Simulation summary

AlBNP in Pmc21 was studied in SCAN, where its computed minimum vertical band gap equals 1.444 eV. α-cristobalite GeO2 in P41212 (-1% biaxial strain in the (100) plane) was studied in DFT-HSE06, where its computed minimum vertical band gap equals 5.463 eV. Measurements on unstrained GeO2 (rutile, P42/mnm) find a band gap of 4.68 eV (10 K, optical absorption). lithium strontium orthosilicate in I-42m was studied in MGGAC, where its computed minimum vertical band gap equals 6.875 eV. ferroelectric lithium metatantalate was studied in GW (G₀W₀@PBEsol), where its computed minimum vertical band gap equals 5.574 eV. Experimentally, it has a smallest direct gap of 4.9 eV (298 K). Within PBE0, B4P2AsSb in P-4m2 (-4.5% uniaxial strain along [001]) is found to have a computed minimum vertical band gap of 1.971 eV. Within RS-DDH+SOC, Pt2Hf3SSe9 in P3m1 (+1% uniaxial strain along [1-100], other dimensions held) is found to have a computed minimum vertical band gap of 1.382 eV. Ca2LaBiO6 in C2/m (on the lattice of Ca2LaNbO6) was studied in HISS, where its computed minimum vertical band gap equals 4.452 eV. Within DFT-HSE06, SnPb2Se3 in P21/m is found to have a computed minimum vertical band gap of 0.227 eV. In experiments on SnPb2Se3 (alloy, Fm-3m), the band gap is 0.1 eV (film, doped, 2 K, infrared Landau-level magneto-spectroscopy). Within DFT (LDA), AgLaPbSeTe2 in Cmcm is found to have a computed minimum vertical band gap of 1.018 eV. Within DFT-HSE06, AlGa2NP2 in I-4m2 (-3.6% biaxial strain in the (001) plane, other dimensions held) is found to have a computed minimum vertical band gap of 1.406 eV. Within DD-RSH-CAM+SOC, Ag2VPO6 in C2/m is found to have a computed minimum vertical band gap of 4.737 eV. In4P2AsSb in P3m1 (-1% biaxial strain in the (0001) plane) was studied in r2SCANh+SOC, where its computed minimum vertical band gap equals 0.360 eV, its strain energy equals 2.333 meV per atom and its average in-plane stress (σ_xx + σ_yy)/2 (tensile > 0) equals -1.318 GPa. Zn4HgSSe4 in R3m was studied in DFT-HSE06, where its computed minimum vertical band gap equals 1.192 eV. Within r2SCAN0, zirconium disulphide in R-3m (-1.5% biaxial strain in the (0001) plane) is found to have a computed minimum vertical band gap of 3.479 eV. Within r2SCAN+D3(BJ)-ATM, In2Zn2HgO6 in R3m is found to have a computed minimum vertical band gap of 0.355 eV. Within r2SCANh, GeSiC2 in P-6m2 (at 3 GPa) is found to have a computed minimum vertical band gap of 2.341 eV. Within PBEsol+D3(BJ), CaSr3O4 in Cmmm is found to have a computed minimum vertical band gap of 3.175 eV. CaSr3Se8 in P2 (+0.8% uniaxial strain along [001]) was studied in TPSSh, where its computed minimum vertical band gap equals 1.361 eV. Within DFT-HSE06, Cd2RbCsAs2 in P-3m1 is found to have a computed minimum vertical band gap of 0.455 eV. InGa3Te3Se in P3m1 (+0.75% biaxial strain in the (0001) plane) was studied in DSH, where its computed minimum vertical band gap equals 1.392 eV. Within DFT-HSE06, PbK2STe in P21/m is found to have a computed minimum vertical band gap of 1.912 eV. Te2As2S in R-3m (at 2 GPa) was studied in r2SCAN+D3(BJ), where its computed minimum vertical band gap equals 0.659 eV. Within DFT-r2SCAN, TaRbSCl4 in C2 (+2% biaxial strain in the (010) plane, other dimensions held) is found to have a computed minimum vertical band gap of 2.980 eV. Within DFT-r2SCAN, SrBaLi2Sb2 in P-4m2 is found to have a computed minimum vertical band gap of 1.855 eV. Within DFT-HSE06, K2LiNbO4 in I-4 is found to have a computed minimum vertical band gap of 6.127 eV. Within DFT-r2SCAN, TlLiCl2 in Cmcm (-3% biaxial strain in the (010) plane) is found to have a computed minimum vertical band gap of 4.041 eV. trigonal elemental selenium in P3121 was studied in GW (G₀W₀@HSE06), where its computed minimum vertical band gap equals 2.080 eV. Experimentally, it has a smallest direct gap of 1.95 eV (at an unstated temperature). Within MN12-SX, Zn3CdSe3Te in Cm (-1.5% uniaxial strain along [001]) is found to have a computed minimum vertical band gap of 1.296 eV. Within DFT-HSE06, Ga7P4Sb3 in R3m is found to have a computed minimum vertical band gap of 0.284 eV. ZnAuCsSe2 in Cmme (+2.25% shear strain between [001] and [100]) was studied in HSE12, where its computed minimum vertical band gap equals 3.140 eV. ScCsO2 in P4/nmm was studied in DFT-HSE06, where its computed minimum vertical band gap equals 5.183 eV. AlInS2 in Cc (on the lattice of InAlSe2) was studied in DFT-HSE06, where its computed minimum vertical band gap equals 2.277 eV.